First-principles data

We ran DFT (PBEsol) on Pb3SnSeTe2S in Pmm2 ((001) plane strained biaxially by -1.6%) and found that its volume is 29.1 Å³ per atom. When Ba2SrWS6 in C2/m is calculated with SG4, the volume is 25.7 Å³ per atom. When MnGa2PO8 in Cmmm is calculated with r2SCAN meta-GGA, the volume is 9.1 Å³ per atom. We ran MACE-MPA-0+D3(BJ) (machine-learned potential) on Na2UO3 in C2/m and found that its volume is 13.9 Å³ per atom. When AgGaO2 in Pna21 is calculated with PET-OMat-S (machine-learned potential), the volume is 14.2 Å³ per atom. Experiment gives it a volume of 13.59 Å³/atom (293 K, diffraction). We ran DFT (PBEsol) on Zn3CuSe4 in P-43m and found that its volume is 21.7 Å³ per atom. We ran DFT (PBEsol) on Li3Y3AgCuZn in P-6 and found that its volume is 20.7 Å³ per atom. We ran DFT (PBEsol) on Al5P2AsSb2 in Imm2 and found that its volume is 24.2 Å³ per atom. When MgSiAsP in C2 (I212121-type ordering) is calculated with HSE06 hybrid DFT, the volume is 22.0 Å³ per atom. When Co3Ru2 in P4/mmm is calculated with DFT (PBEsol), the volume is 11.5 Å³ per atom. When Pd4CoIr7 in C2 is calculated with DFT (PBEsol), the volume is 13.9 Å³ per atom. We ran r2SCAN meta-GGA on TaFe in Pm-3m (all spins aligned parallel) and found that its volume is 14.4 Å³ per atom. When Rb2CaSe2O8 in R-3m is calculated with PET-OMat-S (machine-learned potential), the volume is 16.6 Å³ per atom. When In2Ga2Al3Sb7 in R3m is calculated with DFT (PBEsol), the volume is 30.6 Å³ per atom. We ran r2SCAN+D3(BJ) on C8H8OSe2 in P-1 (under 1 GPa pressure) and found that its volume is 10.1 Å³ per atom. When C2H6Cl5TaS in Cmc21 is calculated with r2SCAN+D3(BJ), the volume is 17.1 Å³ per atom. When MoCoGaC in P-3m1 is calculated with r2SCAN meta-GGA, the volume is 11.7 Å³ per atom. We ran DFT (PBEsol) on Ba5P4 in Cmce and found that its volume is 31.3 Å³ per atom. When Ba5P4 (Pnma) is measured, the volume is 32.10 Å³/atom (diffraction). We ran PET-OMat-S (machine-learned potential) on Ti5Mo3C2N2 in C2 and found that its volume is 12.7 Å³ per atom. When CrFe3Se4 in P-43m is calculated with MACE-MPA-0 (machine-learned potential), the volume is 19.4 Å³ per atom. When Ba2HfGeO6 in P4/mmm (uniaxially strained by +2% along [100]) is calculated with DFT (PBEsol), the volume is 13.3 Å³ per atom. We ran DFT (PBEsol) on Ba4Bi2S in I4/mmm and found that its volume is 43.1 Å³ per atom. We ran HISS on Ni5GeAs in P4/mmm and found that its volume is 11.6 Å³ per atom. We ran Stillinger-Weber (force field) on Zn3HgS3Se in Amm2 and found that its volume is 21.9 Å³ per atom. When Na2MgHgF6 in R3 (R3 order with 77% unlike pairs) is calculated with r2SCAN meta-GGA, the volume is 13.2 Å³ per atom. When RbIF in I4/mmm is calculated with DFT (PBEsol), the volume is 29.7 Å³ per atom. When β-Li3TaO4 (uniaxially strained by -2% along [100]) is calculated with DFT (PBEsol), the volume is 9.2 Å³ per atom. Experiment gives unstrained Li3TaO4 (C2/c) a volume of 9.39 Å³/atom (diffraction). We ran HSE06 hybrid DFT on ZrTi5AlAs2 in Amm2 and found that its volume is 17.0 Å³ per atom. When KTlO in C2/m (-0.8% uniaxial strain along [100]) is calculated with N12, the volume is 23.7 Å³ per atom. As measured, unstrained KTlO (C2/m) has a volume of 23.41 Å³/atom (diffraction). We ran MACE-MPA-0 (machine-learned potential) on Zr4CrS4 in I4/m and found that its volume is 19.2 Å³ per atom. When In4Al3Sb7 in R3m (+1.5% biaxial strain in the (0001) plane) is calculated with DFT (PBEsol), the volume is 33.0 Å³ per atom. When C40 TiSi2 in P6222 is calculated with PET-OMAD-S (machine-learned potential), the volume is 13.8 Å³ per atom. Measurements on TiSi2 (Fddd) find a volume of 14.14 Å³/atom (diffraction).